compound & space group & system & theory & remark & result & observed \\
\hline
cubic Nb$_{3}$Sn & - & indium incorporated on the tin sublattice (InSn), 1/8 substitution & PET-MAD-S 1.6 (machine-learned potential) & - & substitution energy 0.67 eV & - \\
MgAg2Cd & Fm-3m & neutral Mg-on-Cd antisite, 32-atom cell, from the pure elements & SevenNet-l3i5 (machine-learned potential) & - & ΔE$_{f}$ -0.26 eV & - \\
monoclinic InSe & No. 12 & 2D slab, number of layers: 4 & PBE+D3(BJ) & - & cleavage energy E$_{cl}$ 0.54 J/m2 & - \\
OsO2 & P42/mnm & (100) surface, 11.2 Å film & PBEsol & - & mean nearest-neighbor separation 1.943 angstrom; distance between the top and bottom atomic planes of the slab 10.98 angstrom; minimum interatomic distance 1.927 angstrom & - \\
zinc-blende BAs & - & (110) facet, film thickness 8.4 Å & PBEsol & - & surface energy γ 1.71 J/m2 & - \\
Li$_{2}$GeTeO$_{6}$ & No. 146 & - & PBEsol & - & calculated density 4.919 g/cm^3; mean nearest-neighbor separation 1.934 angstrom; unit-cell parameter a 5.029 angstrom; cell parameter along the c axis 14.34 angstrom; average nearest-neighbor distance around Li (CN = 6) 2.201 angstrom & a = 5.008, c = 14.342 Å (diffraction) \\
Ga$_{2}$AlP$_{2}$As & No. 156 & (11$\bar{2}$0) facet, film thickness 3.9 Å & PW91 & doubtful: it includes the strain energy of another functional's geometry & surface energy γ 0.61 J/m2 & - \\
BaSrTi2O6 & Fm-3m & - & r²SCAN & doubtful: the cell and its end members may not have kept one structure & mixing enthalpy with respect to I4/mcm SrTiO$_{3}$ and I4/mcm BaTiO$_{3}$ 7.821 meV per atom & - \\